MoN2 in P-6m2; r2SCAN; bulk modulus B0: 349 GPa [observed: MoN2 (3-layer polytype, R3m): bulk modulus 77 GPa (powder, 300 K, synchrotron XRD in diamond-anvil cell)]
Cs5Cd4As2Te2I3 in #123; HSE06; calculated E_gap: 2.0 eV
orthorhombic inverse perovskite Sr3SiO, H_i; r²SCAN, against HSE06's band edges; EC − ED: 0.14 eV; acceptor ionization energy: 0.62 eV; deepest defect level measured from the nearest band edge: 0.14 eV; ΔE_form(H_i, q = +1) at the VBM: 0.34 eV
CaSc8SiS10 in P1, compare: mixture; BEEF-vdW against the same mixture relaxed again; E(compound) − E(competing-phase mixture) in BEEF-vdW: 38 meV per atom
Rb2NaGaF6 in Fm-3m; r2SCAN; r2SCAN electronic dielectric constant: 2.10
Sr2PtO3(131) surface in #40; r²SCAN+rVV10 (remark: may be polar); specific surface energy: 1.0 J m⁻²
Li12Ge2S5 in #166; r²SCANh; magnetic moment: 0.0 Bohr magnetons per atom
WSi(102) surface in #123; r2SCAN; work function φ: 5.0 eV
Fe2O3 in Cmc21, (010) surface; r2SCAN; specific surface energy: 0.9 J m⁻² [observed: Fe2O3 (haematite, R-3c): mean surface energy 1.357 J/m² (surface free energy in vacuo)]
InAlP2 in #122; the study of doping limits (r²SCAN, against HSE06's band edges); p-type Fermi level limit above Ev: -0.11 eV; n-type pinning energy below the CBM: -0.37 eV; larger of the doping-limit offsets EC − E_lim(n) and E_lim(p) − EV: -0.11 eV
KLi2Al3Si2O10 in C2; r2SCAN; bulk modulus B0: 47 GPa
Hf7Ta2HgGa2C6Bi2 in R-3m; r²SCAN+rVV10; average volume per atom: 17 Å³ per atom
Mg8Be8PbSn15P32 in #1; r²SCANh; heat of formation: -0.3 eV/atom
Co8NiCu6 in P-3m1; r2SCAN; shear modulus of elasticity: 82 GPa; Young's modulus (Y): 215 GPa
Cu6IrO8 in #71; r2SCAN; shear modulus of elasticity: 35 GPa; Young's modulus (Y): 95 GPa
Ni6Cu3Ga2Si in I4/mmm; r2SCAN; heat of formation: -0.3 eV/atom